Crystal; Space group; Case; Method; Remark; Result; measured
KCa2BiO5; Immm; -; AM05; -; electron effective mass m* 0.57 m₀; -
Mn2Al; I4/mmm; -; MACE-MPA-0 (machine-learned potential); -; "G_Hill 84.86 GPa; E_VRH 214.3 GPa; elastic stiffness coefficient c11 249.5 GPa; elastic stiffness coefficient c12 81.45 GPa; elastic stiffness coefficient c13 126.6 GPa; elastic stiffness coefficient c33 186.9 GPa"; -
Sc4PtNi2Al; R-3m; -; MACE-MPA-0 (machine-learned potential); -; "G_Hill 40.34 GPa; E_VRH 106.5 GPa; elastic stiffness coefficient c11 162.0 GPa; elastic stiffness coefficient c12 73.57 GPa; elastic stiffness coefficient c13 65.98 GPa; elastic stiffness coefficient c33 151.0 GPa"; -
FeWS2Se2; C2/m; -; hybrid DFT (HSE06); -; "electronic density of states near the Fermi level (within about 0.2 eV) 0.295 states/eV per atom; spin polarization ratio near the Fermi energy -18.15 %; largest on-site spin moment 3.718 μB"; -
In2AgAu3Sn3; P3m1; applied [11-20]–[0001] shear of +6.75%; DFT (r2SCAN); -; "strain energy 5.109 meV per atom; shear component of the stress tensor 1.107 GPa"; -
Cd3HgZnS5; R3m; -; mBEEF; -; electron effective mass m* 0.15 m₀; -
SrInAlS4; P4/nbm; on the lattice of SrGaAlS4; DFT (PBEsol); -; calculated energy gap 2.43 eV; -
Pb5SnS3Te3; P3m1; -1.2% strain applied along the [0001] axis; hybrid DFT (HSE06); -; cell volume per atom 29.8 A^3/atom; -
PbMgSn3Se2Te3; Amm2; biaxial ε∥ = -1%, (001) plane; DFT (r2SCAN); doubtful; strain energy 2.487 meV per atom; -
CoPt3GeSi3; Pm; -; WC; doubtful: it includes the strain energy of another functional's geometry; formation energy from the elements -0.64 eV per atom; -
Pt4Ag2InGa; P4/mmm; biaxial ε∥ = +2%, (001) plane; vdW-DF2; -; electronic density of states near the Fermi level (within about 0.4 eV) 0.291 states/eV per atom; -
PbMg2As2O8; R-3; lattice parameters set to BaMg2As2O8 values; revM06; -; calculated energy gap 6.76 eV; -
Sc3Pd2Ag; P4/mmm; -; MACE-MPA-0 (machine-learned potential); -; bulk modulus 85 GPa; -
NbGe2 (niobium digermanide); I4/mmm; biaxial ε∥ = +0.75%, (001) plane; hybrid DFT (HSE06); -; "electronic density of states near the Fermi level (within about 0.2 eV) 0.257 states/eV per atom; mean carrier speed at the Fermi energy 8.376 10⁵ m/s; strain energy 1.820 meV per atom; mean in-plane normal stress in the tension-positive convention 2.639 GPa"; -
TiSn2PtSe8; P2/m; lattice parameters set to ZrSn2PtSe8 values; PBE0; -; calculated direct band gap 1.349 eV; -
CaScSb2; I4/mmm; biaxial ε∥ = +2.4%, (001) plane; DFT (LDA); -; cell volume per atom 27.2 A^3/atom; -
AgAuCl4; C2/m; +4.5% uniaxial strain along [001]; r2SCAN+D3(BJ); -; cell volume per atom 26.2 A^3/atom; unstrained AgAuCl4 (C2/c): volume 24.88 Å³/atom (diffraction)
NaLaSn2O6; P4/mmm; -; DFT (r2SCAN); -; cell volume per atom 13.2 A^3/atom; -
Ru6AlSi; P4/mmm; -; DFT (PBEsol); without LO-TO splitting; highest-frequency Γ mode without LO–TO splitting 302 1/cm; -
BeTl2GeTe4; Fmm2; -; Hartree-Fock; doubtful: it includes the strain energy of another functional's geometry; total energy minus that of the I-42m configuration in which 100% of pairs are unlike 40.20 meV per atom; -
Cd5HgS3Te3; Cm; -0.8% biaxial strain in the (001) plane; DFT (r2SCAN); -; "direction-averaged hole mass mh (harmonic mean) 0.240 m₀; strain energy 0.889 meV per atom; mean in-plane normal stress in the tension-positive convention -0.504 GPa"; -
Zr2VS4Se2; P3m1; P = 4 GPa; rev-vdW-DF2; -; "electronic density of states near the Fermi level (within about 0.2 eV) 0.414 states/eV per atom; spin polarization ratio near the Fermi energy -27.93 %; largest on-site spin moment 0.738 μB"; -
PrAgAl3; I4mm; (100) biaxial strain, ε∥ = +1.5%, ε⊥ = 0; BEEF-vdW; -; net spin moment 0.47 Bohr magnetons per atom; -
Hf6Bi2P; P-62m; -; hybrid DFT (HSE06); -; calculated energy gap 0.00 eV; -